Simulation summary

At the r2SCAN level, AlY$_{3}$ (space group Pm$\bar{3}$m) shows a ρ$_{calc}$ of 4.43 g/cm³, a decomposition energy (negative if stable) of 64 meV/atom, an atomisation energy per atom of 4.18 eV/atom and a DOS(E$_{F}$) of 0.79 per eV per atom.

At the HSE06 level, NiSiS (space group Pca21) shows a theoretical minimum direct band gap of 1.19 eV.

According to r2SCAN, CoZrGeH (space group P4/nmm) has a shear modulus of 101 GPa and an elastic modulus of 250 GPa.

According to PBE, CoLa$_{2}$AgO$_{6}$ (space group P2$_{1}$/c) has a largest atom-resolved magnetic moment of 1.01 μB, a net magnetization of 0.18 T, a magnitude of the spin polarization at the Fermi level of 99 % and an energy advantage of parallel spin alignment over the best alternative arrangement of 41 meV per magnetic atom.

At the r2SCAN+U level, Ba2MnNbO6 (space group I4/mmm) shows a formation energy of -3.01 eV/atom.

At the PBE level, RuNp (space group Pm$\bar{3}$m) shows a ρ$_{calc}$ of 14.68 g/cm³, a decomposition energy (negative if stable) of 79 meV/atom, an atomisation energy per atom of 5.95 eV/atom and a DOS(E$_{F}$) of 1.59 per eV per atom.

According to r2SCAN+rVV10, BiSrO$_{2}$Cl (space group P2$_{1}$/m) has a theoretical minimum direct band gap of 4.22 eV. Experiment gives BiSrO2Cl (Cmcm) a band gap of 3.5 eV (powder).

According to r2SCAN, TlLu$_{3}$C (space group Pm$\bar{3}$m) has a ρ$_{calc}$ of 11.49 g/cm³, a decomposition energy (negative if stable) of -176 meV/atom, an atomisation energy per atom of 5.18 eV/atom and a DOS(E$_{F}$) of 0.05 per eV per atom.

According to HSE06, Cd$_{3}$NaSeI$_{5}$ (space group Cm) has a formation energy of -0.84 eV/atom.

According to r2SCAN+U, CoBiO$_{3}$ (space group Pnma) has a largest atom-resolved magnetic moment of 2.90 μB, a net magnetization of 0.00 T and an energy advantage of parallel spin alignment over the best alternative arrangement of -40 meV per magnetic atom. In the lab, CoBiO3 (tetragonal, P4mm) shows an ordered moment of 2.93 μB (for Co, 300 K).

According to r2SCAN, ZnMnGe (space group P4/nmm) has a formation energy of -0.03 eV/atom.

At the r2SCAN level, AuAgYb$_{2}$Sb$_{2}$ (space group P3m1) (ISPIN = 1) shows a shear modulus of 27 GPa and an elastic modulus of 71 GPa.

At the r2SCAN+U level, CrBa$_{2}$O$_{4}$ (space group Pnma) shows a theoretical minimum direct band gap of 1.91 eV.

At the r2SCAN+U+rVV10 level, MoPdAgCl$_{6}$ (space group C2/m) shows a magnetic moment of 0.00 μB per atom.

At the HSE06 level, Ni$_{3}$B$_{2}$O$_{6}$ kotoite shows a formation energy of -1.97 eV/atom.

According to r2SCAN, UTc2B6 (space group R-3m) (remark: the magnetic order is undecided) has a largest atom-resolved magnetic moment of 0.93 μB, a net magnetization of 0.00 T, a magnitude of the spin polarization at the Fermi level of 0.0 % and an energy advantage of parallel spin alignment over the best alternative arrangement of -1 meV per magnetic atom.

At the r2SCAN+U+rVV10 level, NbWCl6 (space group C2) shows a magnetic moment of 0.00 μB per atom.

According to r2SCAN, δ-YH$_{2}$ (space group Fm$\bar{3}$m) has a ρ$_{calc}$ of 4.29 g/cm³, a decomposition energy (negative if stable) of -27 meV/atom, an atomisation energy per atom of 3.73 eV/atom and a DOS(E$_{F}$) of 0.22 per eV per atom. Experimentally, it has a density of 4.29 g/cm³ (fcc).

According to HSE06, CdHgBaAs$_{2}$ (space group I$\bar{4}$m2) has a theoretical electronic band gap of 0.00 eV.

At the r2SCAN+rVV10 level, In$_{2}$AgNaTe$_{4}$ (space group I$\bar{4}$) shows a volume of 35.5 Å3/atom.

At the r2SCAN level, ThCeN$_{2}$ (space group I4$_{1}$/amd) (ISPIN = 1) shows a formation energy of -1.72 eV/atom.

According to r2SCAN, Ge$_{5}$As$_{4}$ (space group C2/m) has a volume of 30.3 Å3/atom.

According to r2SCAN, InCu$_{2}$Lu$_{2}$ (space group P4/mbm) has a volume of 19.7 Å3/atom.

According to r2SCAN, Fe$_{3}$MnSi$_{2}$ (space group P$\bar{3}$m1) has a magnetic moment of 1.61 μB per atom.

At the r2SCAN+rVV10 level, IrTh$_{2}$I$_{2}$ (space group R$\bar{3}$m) shows a formation energy of -1.28 eV/atom.

According to r2SCAN+rVV10, Cu$_{3}$KTe$_{2}$ (space group C2/m) has a ρ$_{calc}$ of 5.90 g/cm³, a decomposition energy (negative if stable) of 25 meV/atom and an atomisation energy per atom of 3.44 eV/atom.

According to r2SCAN, F6NaRu (space group R-3, No. 148) has a theoretical minimum direct band gap of 2.17 eV.

According to LDA, Li3DyS3 (space group Pm) (compare: mixture) (remark: 4f levels left out) has a volume in the local-density approximation of 18.12 Å3/atom and a LDA-calculated formation enthalpy ΔH$_{f}$ at 0 K of -1.673 eV/atom.

At the an independent-particle absorption spectrum (r2SCAN, shifted to HSE06's gap) level, BaNa$_{4}$P$_{2}$ (space group R$\bar{3}$m) (gap: HSE06, wavelength: 589, thickness: 500) shows a theoretical absorption onset offset E$_{onset}$ − E$_{g}$ of 0.03 eV, a refractive index at 589 nm of 3.26 and a 589 nm birefringence of 0.196.

At the HSE06 level, CaTl$_{2}$Te$_{2}$ (space group R$\bar{3}$m) shows a theoretical minimum direct band gap of 1.69 eV.

According to r2SCAN, CoMo2N3 (space group P-31m) has a ρ$_{calc}$ of 8.37 g/cm³, a decomposition energy (negative if stable) of 50 meV/atom, an atomisation energy per atom of 5.46 eV/atom and a DOS(E$_{F}$) of 0.24 per eV per atom.

At the r2SCAN+rVV10 level, Si$_{2}$CN$_{4}$ (space group C2) shows a ρ$_{calc}$ of 2.32 g/cm³ and an atomisation energy per atom of 6.03 eV/atom.